DFT results

beta-GaLiO2 by r2SCAN → formation energy -2.21 eV atom⁻¹
C15 Fe2Y [Fd-3m] by rev-vdW-DF2 → formation energy -0.10 eV atom⁻¹
1T-Se2V by BLYP (remark: it relaxed far from the starting structure) → formation energy -0.68 eV atom⁻¹
senarmontite (O3Sb2) by vdW-DF3-opt2 → formation energy -1.41 eV atom⁻¹ [experiment: formation enthalpy = -708.8 kJ/mol (cubic, 298 K)]
B20 FeGe by BLYP → formation energy 0.14 eV atom⁻¹
LuSi [Cmcm] by r2SCAN → formation energy -0.84 eV atom⁻¹
Re3B [Cmcm] by revPBE → formation energy -0.20 eV atom⁻¹
FeO3Si [Pbca] by rev-vdW-DF2 (remark: it relaxed far from the starting structure) → formation energy -2.12 eV atom⁻¹ [experiment: formation enthalpy = -2388.8 kJ/mol for Fe2Si2O6, or -2.4758 eV/atom (ferrosilite, 298 K)]
rutile CoF2 by optB86b-vdW → formation energy -1.79 eV atom⁻¹ [experiment: formation enthalpy = -159 kcal/mol (single crystal, 298 K)]
AlLiO2 [P4_12_12] by r2SCAN+D4 → formation energy -2.98 eV atom⁻¹ [experiment: formation enthalpy = -1190 kJ/mol (298 K, Kubaschewski's thermochemical tables)]
chalcopyrite CdP2Sn [I-42d] by optB88-vdW → formation energy -0.11 eV atom⁻¹ [experiment: formation enthalpy = -89.8 kJ/mol]
B2 AlPd [Pm-3m] by PBE0 → formation energy -1.04 eV atom⁻¹ [experiment: AlPd (phase not stated): formation enthalpy = -185 kJ/mol]
tetragonal CsAuI3 perovskite [I4/mmm] by rVV10 → formation energy -0.72 eV atom⁻¹
NiPS3 [C2/m] by r2SCAN → formation energy -0.42 eV atom⁻¹
BiClTe [P6_3mc] by HSE06+D3 → formation energy -0.64 eV atom⁻¹ [experiment: formation enthalpy = -165 kJ/mol, or -0.571 eV per atom (give or take 0.023, at 298 K, from vapour pressures)]
ErBiW2O9 [Pnma] by vdW-DF3-opt2 → formation energy -2.50 eV atom⁻¹
L12 Ni3Si by HSE06 → formation energy -0.40 eV atom⁻¹ [experiment: formation enthalpy = -149.1 kJ/mol (298 K)]
rock-salt CHf by r2SCAN0 → formation energy -1.12 eV atom⁻¹ [experiment: formation enthalpy = -219 kJ/mol (NaCl type)]
honeycomb IrNa2O3 by BLYP → formation energy -1.33 eV atom⁻¹
type-II clathrate Na3Si17 by r2SCAN+rVV10 → formation energy 0.00 eV atom⁻¹
H3KO6Se2 [Pbcn] by r2SCAN0 → formation energy -1.08 eV atom⁻¹ [experiment: formation enthalpy = -1329.1 kJ/mol (polycrystal, 298.15 K, solution calorimetry)]
cubic Cl3CsSn by HSE06, corrected for spin-orbit coupling → formation energy -1.50 eV atom⁻¹
Ag2MoO4 [Fd-3m] by PBEsol → formation energy -1.15 eV atom⁻¹ [experiment: formation enthalpy = -200.5 kcal/mol (298 K)]
tetragonal Mo5Si3 by OFR2 → formation energy -0.38 eV atom⁻¹ [experiment: formation enthalpy = -309.62 kJ/mol (298 K)]